First-principles data

| Crystal | Symmetry | System | Theory | Remark | Result | experimental value |
|---|---|---|---|---|---|---|
| TaNbO5 | Pmc2_1, No. 26 | point defect V_O^{×} (next to 1 Nb and 1 Ta), calculated in a cell of 28 atoms | PBE | doubtful: the moment doesn't fit the electron count, so bands are partly filled on this k-mesh | M_tot per cell 0.648 Bohr magnetons; largest local spin magnetic moment μ_spin 0.271 Bohr magnetons | - |
| chalcopyrite CuInSe2(110) surface | - | 6.2 Å thin film | PBE | - | average nearest-neighbour interatomic distance 2.440 Å; separation of the film's two opposite outermost atomic planes 4.588 Å; minimum atomic pair distance r_min 2.364 Å | - |
| W2S3Se | P-3m1, No. 164 | point defect Se_S^{×} (site 2 of 3), calculated in a cell of 36 atoms | PBE0@PBE | - | calculated largest energy gap near the Fermi level 1.974 eV; calculated occupied-unoccupied gap 1.974 eV | - |
| Sb | Fm-3m, No. 225 | - | PET-OMat-S (machine-learned potential) | - | cell volume per atom 27.4 A^3/atom | volume 24.49 Å³/atom (diffraction) |